- rock-salt TiN (space group Fm-3m): GGA-PBE ρ_calc 5.357 g/cc, average nearest-neighbor distance 2.125 Å, unit-cell edge length a 4.249 Å, Ti-site bond length averaged over the 6 nearest neighbours 2.125 Å; vs lab value: density 5.43 g/cm³ (face-centred cubic), a = 4.24 Å (rock salt, 300 K)
- La2LuAlO6 (space group P4/mmm): r²SCAN ρ_calc 7.340 g/cc, average nearest-neighbor distance 2.102 Å, unit-cell edge length a 4.074 Å, c 7.849 Å, Lu-site bond length averaged over the 6 nearest neighbours 2.074 Å
- titanium dioxide-II (space group No. 60): GGA-PBEsol ρ_calc 4.348 g/cc, average nearest-neighbor distance 1.871 Å, unit-cell edge length a 4.541 Å, lattice constant b 5.498 Å, c 4.886 Å, Ti-site bond length averaged over the 6 nearest neighbours 1.967 Å; vs lab value: density 4.37 g/cm³ (srilankite), a = 4.531, b = 5.501, c = 4.906 Å (powder, on the paper's own axes)
- BeAuSb (space group No. 186): GGA-PBEsol ρ_calc 9.255 g/cc, average nearest-neighbor distance 2.457 Å, unit-cell edge length a 4.336 Å, c 7.221 Å, Au-site bond length averaged over the 14 nearest neighbours 3.311 Å
- Zn4As2S (space group No. 156): GGA-PBEsol ρ_calc 4.651 g/cc, average nearest-neighbor distance 2.319 Å, unit-cell edge length a 4.102 Å, c 10.86 Å, average Zn-site bond length (first coordination sphere) 2.462 Å
- CuAg3Br4 (space group No. 166): GGA-PBE ρ_calc 6.234 g/cc, average nearest-neighbor distance 2.841 Å, unit-cell edge length a 4.020 Å, c 40.35 Å, Br-site bond length averaged over the 6 nearest neighbours 2.868 Å
- NbVC2 (space group No. 74): r²SCAN ρ_calc 6.849 g/cc, average nearest-neighbor distance 2.145 Å, unit-cell edge length a 6.136 Å, lattice constant b 8.674 Å, c 6.117 Å
- PZO (PbZrO3) (space group No. 99): GGA-PBE ρ_calc 7.734 g/cc, average nearest-neighbor distance 2.141 Å, unit-cell edge length a 4.151 Å, c 4.316 Å, closest interatomic contact involving lead 2.566 Å; vs lab value: PbZrO3 (Pbam): density 8.3 g/cm³
- ordered Sc0.5Ga0.5N (space group No. 227): GGA-PBEsol ρ_calc 5.764 g/cc, average nearest-neighbor distance 2.160 Å, unit-cell edge length a 8.696 Å
- Hf2LaNaO6 (space group No. 123): GGA-PBEsol ρ_calc 7.545 g/cc, average nearest-neighbor distance 2.195 Å, unit-cell edge length a 4.052 Å, c 8.244 Å, Hf-site bond length averaged over the 6 nearest neighbours 2.052 Å
- SnMgO2 (space group No. 156): GGA-PBEsol ρ_calc 4.629 g/cc, average nearest-neighbor distance 2.071 Å, unit-cell edge length a 3.380 Å, c 12.69 Å, Sn-site bond length averaged over the 4 nearest neighbours 2.427 Å
- HgRuPBi (space group No. 160): GGA-PBE ρ_calc 10.09 g/cc, average nearest-neighbor distance 2.642 Å, unit-cell edge length a 3.615 Å, c 23.63 Å, Hg-site bond length averaged over the 13 nearest neighbours 3.368 Å
- Si3C5 (space group P-43m), -0.75% biaxial strain in the (001) plane: GGA-PBE ρ_calc 3.265 g/cc, average nearest-neighbor distance 1.739 Å, minimum first-shell coordination distance d_min of C 1.661 Å, longest C bond length in the first coordination shell 1.870 Å, strain perpendicular to the (001) plane 0.426 %
- TaSi3C2Ge2 (space group No. 6): r²SCAN ρ_calc 5.781 g/cc, average nearest-neighbor distance 2.052 Å, unit-cell edge length a 5.134 Å, lattice constant b 3.270 Å, c 7.448 Å, lattice angle β of the conventional cell 93.47 degrees
- InAl5N5P (space group P3m1): DFT-LDA ρ_calc 3.940 g/cc, average nearest-neighbor distance 1.942 Å, unit-cell edge length a 3.065 Å, c 18.17 Å, In-site bond length averaged over the 4 nearest neighbours 2.854 Å
- AlB2-type tantalum diboride (space group No. 191): GGA-PBE ρ_calc 12.14 g/cc, average nearest-neighbor distance 2.008 Å, unit-cell edge length a 3.100 Å, c 3.329 Å, Ta-site bond length averaged over the 12 nearest neighbours 2.444 Å; vs lab value: density 12.6 g/cm³ (AlB2 type, X-ray), a = 3.098, c = 3.225 Å (C32 (AlB2 type))
- Nb5TaC6 (space group No. 174): r²SCAN ρ_calc 8.125 g/cc, average nearest-neighbor distance 2.166 Å, unit-cell edge length a 5.314 Å, c 5.997 Å, C-site bond length averaged over the 5 nearest neighbours 2.194 Å
- silica (SiO2) (space group No. 92), 5 GPa: GGA-PBE ρ_calc 2.691 g/cc, average nearest-neighbor distance 1.623 Å, closest interatomic contact involving silicon 1.623 Å; vs lab value: SiO2 (cristobalite, P41212) at ambient pressure: density 2.26 g/cm³ (X-ray density, phase in fly ash sintered at 1200 C, X-ray diffraction)
- cubic LAO, uniaxially strained by +1.5% along [110]: GGA-PBE ρ_calc 6.363 g/cc, average nearest-neighbor distance 2.064 Å, minimum first-shell coordination distance d_min of La 2.691 Å, longest La bond length in the first coordination shell 2.735 Å, mean transverse strain ε_trans -0.313 %; vs lab value: unstrained LaAlO3 (pseudocubic perovskite, R-3c): density 6.51 g/cm³ (single crystal, 298 K)
- LiNaSO (space group No. 156): GGA-PBE ρ_calc 1.892 g/cc, average nearest-neighbor distance 2.034 Å, unit-cell edge length a 4.050 Å, c 9.637 Å, average Na-site bond length (first coordination sphere) 2.716 Å
- NbSiC2 (space group No. 186): GGA-PBE ρ_calc 4.842 g/cc, average nearest-neighbor distance 1.966 Å, unit-cell edge length a 3.223 Å, c 11.06 Å, Nb-site bond length averaged over the 4 nearest neighbours 2.089 Å
- MgHfO3 (space group Cm): GGA-PBE ρ_calc 7.548 g/cc, average nearest-neighbor distance 2.053 Å, unit-cell edge length a 12.96 Å, lattice constant b 3.198 Å, c 5.329 Å, lattice angle β of the conventional cell 91.99 degrees
- hcp silver (space group No. 194): PBE+D3(BJ) ρ_calc 10.55 g/cc, average nearest-neighbor distance 2.884 Å, unit-cell edge length a 2.885 Å, c 4.708 Å, Ag-site bond length averaged over the 12 nearest neighbours 2.885 Å; vs lab value: a = 2.93, c = 4.79 Å (diffraction); Ag (phase not stated): density 10.5 g/cm³ (293 K, cubic)
- RbNaO (space group P4/nmm): GGA-PBEsol ρ_calc 3.072 g/cc, average nearest-neighbor distance 2.341 Å, unit-cell edge length a 4.576 Å, c 6.426 Å, average Na-site bond length (first coordination sphere) 2.134 Å